{"formula": "orthorhombic Ni4B3", "xc": "PET-OMat (a learned potential that was trained on PBE), at its own relaxed structure and not DFT's", "formation energy [eV per atom]": -0.27, "experimental value": "formation enthalpy -179.1 kJ/mol (orthorhombic, 298 K)"}
{"formula": "KF", "sg": "Fm-3m", "xc": "MS2", "elastic constant C33 [GPa]": 72.1, "elastic constant C44 [GPa]": 13.3, "elastic constant C66 [GPa]": 13.3, "experimental value": "C44 12.32 GPa (single crystal, 300 K)"}
{"formula": "Sc3CrO6", "sg": "No. 148", "xc": "r2SCAN0", "volume [Å³ per atom]": 11.2}
{"formula": "TlCl", "sg": "No. 221", "xc": "LDA", "highest phonon at Γ with LO-TO splitting [cm⁻¹]": 168, "LO phonon at Γ [cm⁻¹]": 168, "experimental value": "zone-centre LO phonon 158 cm⁻¹ (infrared reflectivity oscillator fit)"}
{"formula": "EuIr2Si2", "sg": "No. 139", "xc": "BLYP", "lattice constant a [Å]": 4.191, "lattice constant c [Å]": 10.392, "experimental value": "a = 4.074, c = 10.108 Å (diffraction)"}
{"formula": "β-Ga2O3", "xc": "revPBE", "calculated least direct gap [eV]": 1.95, "experimental value": "smallest direct gap 4.9 eV (β, ARPES)"}
{"formula": "Nb5Ga3", "sg": "No. 140", "xc": "r²SCAN", "cohesive energy [eV per atom]": 5.50}
{"formula": "BaAl4Se7", "sg": "No. 7", "case": "on the r2SCAN+rVV10 structure", "xc": "PBEsol with ACBN0's U's", "calculated band gap [eV]": 3.59}
{"formula": "NaCl-type BaSe", "xc": "HSE06+D3", "highest phonon at Γ with LO-TO splitting [cm⁻¹]": 181, "LO phonon at Γ [cm⁻¹]": 181, "experimental value": "zone-centre LO phonon 156 cm⁻¹"}
{"formula": "trippkeite CuAs2O4", "xc": "optB88-vdW", "volume [Å³ per atom]": 15.2, "experimental value": "volume 14.65 Å³/atom (diffraction)"}
{"formula": "BaSn2S5", "sg": "Pccn", "xc": "HSE06", "formation energy [eV per atom]": -0.94}
{"formula": "FeB-type LaSi", "sg": "Pnma", "xc": "AM05", "formation energy [eV per atom]": -0.78, "experimental value": "formation enthalpy -130 kJ/mol (298 K)"}
{"formula": "Ba3GeS5", "sg": "No. 62", "xc": "AM05", "volume [Å³ per atom]": 27.2, "experimental value": "volume 27.49 Å³/atom (296 K, diffraction)"}
{"formula": "WCl4", "sg": "C2/m", "xc": "HSEsol", "calculated least direct gap [eV]": 1.34}
{"formula": "B2 ScRu", "xc": "HSE06+D3", "volume [Å³ per atom]": 15.4, "experimental value": "volume 16.43 Å³/atom (diffraction)"}
{"formula": "YTe3", "sg": "No. 63", "xc": "rVV10", "formation energy [eV per atom]": -0.88}
{"formula": "CsCdInTe3", "sg": "C2/c", "xc": "PBE0", "calculated band gap [eV]": 2.70, "experimental value": "band gap 1.78 eV (monoclinic)"}
{"formula": "beta-K3AlF6", "xc": "vdW-DF-cx", "volume [Å³ per atom]": 15.4}
{"formula": "NaGe3P3", "sg": "Pmc21", "xc": "HSE06", "volume [Å³ per atom]": 22.9, "experimental value": "volume 22.51 Å³/atom (93 K, diffraction)"}
{"formula": "NaBa4Sb3O12", "sg": "No. 229", "xc": "LDA", "lattice constant a [Å]": 8.186, "experimental value": "a = 8.278 Å (298 K, diffraction)"}
{"formula": "MnIrSn", "sg": "F-43m", "xc": "SCAN", "volume [Å³ per atom]": 18.9, "experimental value": "volume 19.69 Å³/atom (diffraction)"}
{"formula": "Cu2O(SO4)", "sg": "No. 12", "xc": "PBE0", "volume [Å³ per atom]": 12.2, "experimental value": "volume 11.94 Å³/atom (diffraction)"}
{"formula": "LaCuOSe", "sg": "P4/nmm", "case": "on the r2SCAN structure", "xc": "HISS", "calculated least direct gap [eV]": 3.17, "experimental value": "band gap 2.8 eV (ZrCuSiAs type)"}
{"formula": "olivine LiMnPO4", "case": "on the r2SCAN+rVV10 structure", "xc": "HSE06", "remark": "on the structure from r²SCAN+rVV10", "electronic permittivity": 2.82}